First-principles data

CoNi₃Si₈ [Pmmm], Sn_Si (next to 1 Co and 3 Ni), 1 in every 16 substituted | DFT-PBE | ΔE_sub 1.4 eV
YRh₅ [P6/mmm] | DFT-PBE | E_form -0.3 eV atom⁻¹
cobalt monoaluminide (101̄0) [P6₃/mmc], 7.0 Å thin film | DFT-PBE (remark: doubtful: it includes the strain energy of another functional's geometry) | surface energy γ 1.2 J/m^2
fcc cobalt metal | DFT-PBE | C44 139.7 GPa | largest local magnetic moment (spin contribution) 1.661 μB | Poisson's ratio (Hill) 0.291 | polycrystalline P-wave velocity 6.116 km s⁻¹ | polycrystalline transverse sound velocity 3.320 km s⁻¹ | Debye temperature ΘD from the average sound velocity 497.8 K; vs observed: C44 92 GPa (298 K), Poisson's ratio 0.337 (β (fcc), 298 K), Debye temperature 410 K (cubic); Co (P63/mmc): longitudinal speed of sound 5.73 km/s (298 K); Co (cubic close-packed (fcc), nanocrystalline, Fm-3m): ordered moment 1.8 μB (film, 21.6 nm, for Co, 300 K, SQUID magnetometry); Co (hcp, P63/mmc): transverse speed of sound 3037 m/s (polycrystal)
GaAl2BP4 [Pmm2], Si substituting for B, 1 in 4 | DFT-r2SCAN | lattice constant a 3.704 angstrom | b-axis lattice constant 3.758 angstrom | lattice constant c 10.61 angstrom | ⟨dNN⟩ (dopant site, 4-fold coordination) 2.333 angstrom | relative variation of the volume per atom 2.198 %
D019 WCo₃ (0001), 6.1 Å thin film | PET-OMat-S (machine-learned potential) | surface energy γ 2.7 J/m^2
Zn₂PBr [R3m], S_P, at a (0001) biaxial strain of +1% (ordered structure's axes), site fraction 1/7 | DFT-PBE | ΔE_sub -0.3 eV
Y₃Al₂InN₆ [P31m], v_N⁰ (next to 1 In and 3 Y), 36-atom cell, chemical potentials of the pure elements | MACE-MPA-0 (machine-learned potential) | defect formation energy 2.1 eV
lithium aluminum tetrafluoride (1 1 0) [P4̄3m], 5.9 Å thin film | DFT-PBEsol | surface energy γ 0.3 J/m^2
C15 ZrV2 [Fd-3m], neutral H interstitial, 24-atom cell, V-rich | DFT-r2SCAN | defect formation energy -0.9 eV
Zr₄C₃N [R3̄m], v_C⁰ (site 2 of 2), 32-atom cell, chemical potentials of the pure elements | PET-MAD-S 1.6 (machine-learned potential) | defect formation energy 1.6 eV
TaWCN [Pmm2] | r2SCAN+rVV10 | N(E) within ~0.4 eV of EF 0.099 states/eV per atom